First-principles data

Calculations on Mg3NiU2Ru3SbO20 (space group Cmm2) with r2SCAN yield a ΔEf of -2.1 eV/atom.

With PBEsol, we obtain for MgSiN2 (space group R-3m) a rigidity modulus of 196 GPa and a Young's modulus of 459 GPa. When MgSiN2 (Pna21) is measured, the shear modulus is 113 GPa (powder) and the Young's modulus is 281 GPa (ceramic).

With r2SCAN+rVV10, we obtain for V6Rh7Bi7 (space group P1) a largest atom-resolved magnetic moment of 1.85 Bohr magnetons and a magnetic polarization J of 0.00 T.

Calculations on InAl2TiO6 (space group Pna21) with r2SCAN+U yield a ρ of 4.83 g/cm3 and an E_hull (compound itself excluded from the hull) of 87 meV/atom.

Calculations on NaZnBi (space group F-43m) with r2SCAN+rVV10 yield a ΔEf of -0.2 eV/atom.

With r2SCAN+rVV10, we obtain for AlNbMoO7 (space group P41) an average volume per atom of 11 Å3/atom.

Calculations on Mn3Fe8O16 (space group Ama2) with r2SCAN+U yield a ρ of 4.84 g/cm3 and an E_hull (compound itself excluded from the hull) of 45 meV/atom.

Calculations on the (311) surface plane of Mn3FeB2 (space group Fmm2) with r2SCAN yield a surface energy γ of 2.5 J/m².

With r2SCAN, we obtain for YGe3N5 (space group Pna21) a ρ of 5.20 g/cm3 and an E_coh of 4.92 eV/atom.

With revTPSS, we obtain for Fe6BP2 (space group P-62m) an average volume per atom of 10 Å3/atom.

Calculations on the (13-1) surface plane of Hf3TaGaSi (space group C2) with r2SCAN yield a surface energy γ of 2.3 J/m².

With r2SCAN, we obtain for Be3PN (space group R3c) a net magnetization of 0.0 μB/atom.

Calculations on Li2Ti5Se8 (space group C2/m) with r2SCAN yield a ρ of 5.05 g/cm3, an E_coh of 4.50 eV/atom and a D(EF) of 0.158 per eV per atom.

With r2SCAN+rVV10, we obtain for GeTeS4 (space group Pbca) a net magnetization of 0.0 μB/atom.

With r2SCAN+rVV10, we obtain for CrVTe4 (space group P2/m) a ρ of 6.48 g/cm3, an E_hull (compound itself excluded from the hull) of 16 meV/atom, an E_coh of 3.56 eV/atom and a D(EF) of 0.12 per eV per atom.

With r2SCAN, we obtain for Ir2SiO6 (space group P21) a ΔEf of -1.6 eV/atom.

With G0W0 from r2SCAN, we obtain for La2HfO5 (space group C2/c) (start: r²SCAN) a smallest direct quasiparticle gap from G0W0 on top of r2SCAN of 5.97 eV and a G₀W₀/r²SCAN gap difference Eg(direct) − Eg(fundamental) of 0.24 eV.

Calculations on the (001) surface plane of Sr2ScO3Cl (space group P4/nmm) with r2SCAN+rVV10 yield a surface energy γ of 0.3 J/m².

With r2SCAN+rVV10, we obtain for FeTiAsSe2 (space group P21/m) a ρ of 5.23 g/cm3, an E_hull (compound itself excluded from the hull) of 145 meV/atom, an E_coh of 4.35 eV/atom and a D(EF) of 0.12 per eV per atom.

Calculations on alpha-boric oxide with r2SCAN yield a ΔEf of -2.5 eV/atom. Measurements on it find a formation enthalpy of -1273.5 kJ/mol (hexagonal, 298 K).

With r2SCAN+rVV10, we obtain for Cr2IrSe5 (space group C2/c) a largest atom-resolved magnetic moment of 2.74 Bohr magnetons, a magnetic polarization J of 0.00 T, an absolute spin polarisation at the Fermi level of 0.00 % and an E(lowest non-FM order) − E(FM) of -20 meV per magnetic atom.

Calculations on CoSnF7 (space group C2221) with r2SCAN+U+rVV10 yield a net magnetization of 0.0 μB/atom.

Calculations on KSr7Ta2V6O24 (space group R-3m) with PBEsol yield a largest atom-resolved magnetic moment of 0.54 Bohr magnetons, a magnetic polarization J of 0.00 T, an absolute spin polarisation at the Fermi level of 0.00 % and an E(lowest non-FM order) − E(FM) of -13 meV per magnetic atom.

With r2SCAN, we obtain for AlGe3MoN5 (space group P63mc) an average volume per atom of 12 Å3/atom.